compound  symmetry  system  functional  calculated electronic band gap [eV]  measured
rutile germanium oxide  P42/mnm, tetragonal  -0.5% (001) biaxial strain  PBE0  4.39  unstrained GeO2 (rutile, P42/mnm): band gap = 4.68 eV (10 K, optical absorption)
rocksalt caesium fluoride  Fm-3m, cubic  under 3 GPa pressure  GW (G0W0@PBE)  8.28  CsF (rocksalt, Fm-3m) at ambient pressure: band gap = 9.9 eV
InNaSe2  R-3m, rhombohedral  under 1 GPa pressure  DFT (LDA)  0.96  -
NbSiC  P4/nmm, tetragonal  -  DFT (r2SCAN)  0.00  -
A15 GaNb3  -  -  revPBE  0.00  band gap = 0 eV (a metal, no gap)
zincblende beryllium selenide  -  ε_biax = -2.25% in the (001) plane, all other strains zero  HSE06@PBE  3.23  unstrained BeSe (adamantine, F-43m): band gap = 4.3 eV (300 K)
ordered Ga0.75Al0.25P  R3m, rhombohedral  constrained to the Ga3AlAs4 lattice  hybrid DFT (HSE06)  1.97  -
Ga3P2Sb  P3m1, trigonal  constrained to the Ga3P2As lattice  DFT (LDA)  0.00  Ga3P2Sb (alloy, F-43m): band gap = 1.7 eV (film, spectroscopic ellipsometry)
vacancy-ordered double perovskite caesium zirconium chloride  -  -  HSE06@PBE  5.36  Cs2ZrCl6 (Fm-3m): optical gap = 4.77 eV (nanostructure, UV-visible absorption onset)
wurtzite AlP  P63mc  -  DFT (LDA)  1.80  AlP (F-43m): band gap = 2.45 eV (300 K, indirect)
GaBP2  P-4m2, tetragonal  under 1.5 GPa pressure  PBEsol0  1.62  -
BN  P-6m2  -  DFT (LDA)  4.16  optical gap = 6.04 eV (deep-UV cryogenic micro-photoluminescence of the exciton)
lime (calcia)  -  -  DFT-PBE  3.64  band gap = 6.9 eV (rocksalt)
AlBN2  P-4m2, tetragonal  shear strain of +1.5% between the [001] and [100] directions  DFT-PBEsol  2.45  -
half-Heusler titanium cobalt antimonide  F-43m, cubic  ε_biax = +2.4% in the (001) plane, all other strains zero  hybrid DFT (HSE06)  1.33  -
cubic perovskite potassium magnesium hydride  -  -0.75% strain applied along the [111] axis  hybrid DFT (HSE06)  3.63  -
diamond cubic elemental tin  -  +0.75% (110) biaxial strain  PW91  0.00  unstrained Sn (α, Fd-3m): band gap = 0.0 eV (300 K)
rocksalt strontium monoselenide  Fm-3m, cubic  +1.5% [001] uniaxial strain, lateral dimensions fixed  hybrid DFT (HSE06)  3.05  unstrained SrSe (NaCl type, Fm-3m): band gap = 3.81 eV (single crystal, 2 K, indirect, X conduction band to Γ valence band)
delafossite CuInO2  R-3m  at 6 GPa  DFT-PBE  0.39  -
HfSiO4 (hafnium(IV) silicate)  I41/amd, tetragonal  under 3 GPa pressure  DFT-PBEsol  5.53  HfSiO4 (amorphous) at ambient pressure: band gap = 6.0 eV
ZnCdSeTe  R3m, rhombohedral  constrained to the HgZnSeTe lattice  hybrid DFT (HSE06)  0.84  -
rock-salt CsCl  Fm-3m  -  HSE06@PBE  6.26  CsCl (CsCl type, Pm-3m): band gap = 8.3 eV (mostly low-temperature values)
Al2GaP3  I-4m2, tetragonal  -  HSE06@PBE  2.27  -
Al3PSb2  I-4m2, tetragonal  -  HSE06@PBE  1.47  -
LaRbS2  R-3m, rhombohedral  -  GW (G0W0@PBEsol)  3.71  LaRbS2 (R-3m): band gap = 3.84 eV (doped, band edge in photoluminescence excitation)
magnesium aluminium oxide spinel  -  -  PBE+D3  5.35  -
NaP3  R-3m  -  WC  0.75  -
Li3Sb (trilithium antimonide)  Fm-3m, cubic  -  hybrid DFT (HSE06)  1.27  band gap = 1.25 eV (β)
Al2ScN3  I-4m2, tetragonal  constrained to the GaAl2N3 lattice  DFT-PBE  2.38  -
rocksalt lithium chloride  -  under 6 GPa pressure  HSE03  8.04  LiCl (NaCl structure, Fm-3m) at ambient pressure: band gap = 9.5 eV (approximate value)
LaScO3 (lanthanum scandium oxide)  P-6m2, hexagonal  -  B3LYP  3.30  LaScO3 (Pnma): band gap = 6.0 eV (onset of optical conductivity)
BeO  P42/mnm  +0.75% shear strain between [100] and [001]  hybrid DFT (HSE06)  9.10  unstrained BeO (wurtzite, P63mc): band gap = 10.6 eV